{"formula": "Al3Pt2", "sg": "P-3m1", "case": "Ga on the Al site (Ga(Al)) (11-fold site), 1 in 18", "xc": "GGA-PBE", "remark": "doubtful: it includes the strain energy of another functional's geometry", "ΔE_sub [eV]": 0.7}
{"formula": "CGe3", "sg": "P6_3mc", "case": "neutral vacant Ge site (Vac(Ge)) (next to 3 C), 32-atom cell", "xc": "PBE+D3", "remark": "doubtful", "density of states N(E) averaged over approximately E_F ± 0.4 eV [states/eV per atom]": 0.195}
{"formula": "Pb5Se6Sn", "sg": "P2/m", "case": "Ag on the Pb site (Ag(Pb)) (site 3 of 3), 1 in 10", "xc": "GGA-PBE", "a-axis lattice constant [Å]": 7.466, "unit cell dimension b [Å]": 4.335, "lattice parameter c [Å]": 10.66, "mean dopant–neighbour distance over the 6 closest atoms [Å]": 2.950, "per-atom volume change ΔV/V_0 [%]": -3.184}
{"formula": "Hf3S4Se2", "case": "neutral vacant S site (Vac(S)) (site 2 of 2) in a sheet, 27-atom cell", "xc": "HSE", "calculated maximum gap around the Fermi energy [eV]": 1.404, "calculated energy gap between occupied and unoccupied states [eV]": 0.192}
{"formula": "GaAlN2", "sg": "P-4m2", "case": "(100) surface, 14.1 Å film", "xc": "GGA-PBEsol", "average nearest-neighbor distance ⟨d_NN⟩ [Å]": 1.888, "distance between the top and bottom atomic planes of the slab [Å]": 12.64, "shortest interatomic contact [Å]": 1.793}
{"formula": "Si2TaY", "sg": "Pmc2_1", "case": "Hf on the Ta site (Hf(Ta)), 25% Hf", "xc": "GGA-PBE", "density of states N(E) averaged over approximately E_F ± 0.4 eV [states/eV per atom]": 0.365}
{"formula": "AlN6Sc4Y", "sg": "Pm", "xc": "GGA-PBEsol", "volumetric mass density [g/cm^3]": 4.654, "average nearest-neighbor distance ⟨d_NN⟩ [Å]": 2.184, "a-axis lattice constant [Å]": 5.526, "unit cell dimension b [Å]": 3.163, "lattice parameter c [Å]": 7.753, "β (conventional cell) [°]": 90.55}
{"formula": "Al2In2PAs3", "sg": "Pm", "xc": "GGA-PBEsol", "formation enthalpy [eV per atom]": -0.3}
{"formula": "Mo3Re", "sg": "P4/mmm", "case": "Ta substituting for Mo (next to 8 Mo), 4.17% Ta", "xc": "r²SCAN", "density of states N(E) averaged over approximately E_F ± 0.4 eV [states/eV per atom]": 0.751}
{"formula": "scheelite-type lutetium orthovanadate(001) surface", "case": "5.5 Å film", "xc": "GGA-PBE", "calculated direct gap E_g,dir [eV]": 2.971, "measured": "bulk LuVO4 (I41/amd): band gap 3.87 eV (luminescence excitation spectra)"}
{"formula": "2H-tungsten ditelluride", "case": "isolated sheet, 3 layers", "xc": "PBE0@PBE", "electron affinity (EA) [eV]": 3.2}
{"formula": "Al2CoNi", "case": "(110) surface slab, about 10 Å thick, with Mn for the outermost Al", "xc": "r²SCAN", "workfunction [eV]": 4.7}
{"formula": "Hf2O8SiSn", "sg": "I-4m2", "xc": "GGA-PBE", "calculated maximum gap around the Fermi energy [eV]": 3.357, "calculated energy gap between occupied and unoccupied states [eV]": 3.357}
{"formula": "ScGaAl2O6", "sg": "R3", "xc": "PBE0", "calculated E_gap [eV]": 7.2}
{"formula": "Co3V(100) surface", "sg": "I4/mmm", "case": "6.9 Å film", "xc": "rev-vdW-DF2", "remark": "doubtful", "workfunction [eV]": 4.8}
{"formula": "rhombohedral bismuth(III) selenide", "case": "isolated sheet, 2 layers", "xc": "r²SCAN+D4", "calculated E_gap [eV]": 0.8, "measured": "Bi2Se3 (tetradymite-type, 2 quintuple layers, R-3m): optical gap 0.8 eV (few layers, film, 2 layers, optical absorption)"}
{"formula": "RhPt", "sg": "R-3m", "case": "neutral Pt vacancy, 32-atom cell, Rh-rich", "xc": "WC", "remark": "doubtful: it includes the strain energy of another functional's geometry", "E_form [eV]": 1.5}
{"formula": "GaIn5Te6", "case": "isolated sheet", "xc": "GGA-PBEsol", "ionisation energy [eV]": 5.4}
{"formula": "Pb3BiSb5Te12", "case": "sheet", "xc": "r²SCAN", "hole eff. mass (directional harmonic avg.) [mₑ]": 0.330}
{"formula": "alpha-cadmium diphosphide", "case": "neutral Li at an interstitial site (Li(i)), 24-atom cell, P-rich", "xc": "GGA-PBEsol", "E_form [eV]": 0.1}
{"formula": "FePt", "case": "(110) film, about 8 Å thick", "xc": "vdW-DF-cx", "density of states N(E) averaged over approximately E_F ± 0.2 eV [states/eV per atom]": 1.116, "spin polarization around the Fermi energy [%]": -54.81, "maximum local spin moment [μB]": 3.182}
{"formula": "ordered Sb2Se1.5Te1.5", "sg": "C2/m", "xc": "SevenNet-l3i5 (machine-learned potential)", "remark": "doubtful: it includes the strain energy of another functional's geometry", "formation enthalpy [eV per atom]": -0.2}
{"formula": "AsCuMg(001) surface", "sg": "P4/nmm", "case": "12.5 Å film", "xc": "GGA-PBE", "calculated E_gap [eV]": 0.0}
{"formula": "CuPt-ordered Ga0.5Al0.5As", "case": "Si on the Al site (Si(Al)), 1 in 7", "xc": "GGA-PBEsol", "remark": "doubtful", "lattice parameter c [Å]": 19.67}